According to HSE06, NaTlS2 (R-3m) has a calculated lowest direct bandgap of 1.72 eV.
At the r2SCAN+rVV10 level, PbSbO2Br (Cmcm) shows a calculated lowest direct bandgap of 2.29 eV. Experimentally, PbSbO2Br (alloy, I4/mmm) has a band gap of 2.67 eV (UV/Vis diffuse reflectance).
At the PBE level, alpha-BaZn2As2 (Pnma) shows a calculated lowest direct bandgap of 0.31 eV.
According to r2SCANh, PbSnO3 (R3m) has a calculated lowest direct bandgap of 4.04 eV, a crystal density of 9.07 g/cm^3 and a signed distance to the hull of all other phases (positive above) of 73 meV/atom. In experiments on PbSnO3 (phase not stated), the density is 8.1 g/cm³. In experiments on PbSnO3 (Fd-3m), the band gap is 2.8 eV (powder, UV-vis diffuse reflectance).
According to HSE06, Mg3TiH8 (Pm-3m) has a calculated lowest direct bandgap of 0.14 eV.
At the HSEsol level, KAgTe (P4/nmm) shows a calculated lowest direct bandgap of 1.54 eV, a crystal density of 5.14 g/cm^3 and a signed distance to the hull of all other phases (positive above) of 17 meV/atom.
According to HSE06, PdICl (P21/c) has a calculated lowest direct bandgap of 1.78 eV.
At the HSE06 level, Li7N2I (Fd-3m) shows a calculated lowest direct bandgap of 3.01 eV.